DFT results

intermetallic Ni3Fe (space group No. 166)
functional: CHGNet 0.3.0 (machine-learned potential)
mean atomic volume: 11 Å3/atom
measured: Ni3Fe (Pm-3m): volume 11.14 Å³/atom (diffraction)

intermetallic MnCoPtNi (space group No. 47), -0.75% biaxial strain in the (100) plane
functional: PBEsol
remark: doubtful
electronic DOS in a window of about ±0.2 eV centered on the Fermi energy: 1.097 states/eV per atom
spin polarization near E_F: 32.69 %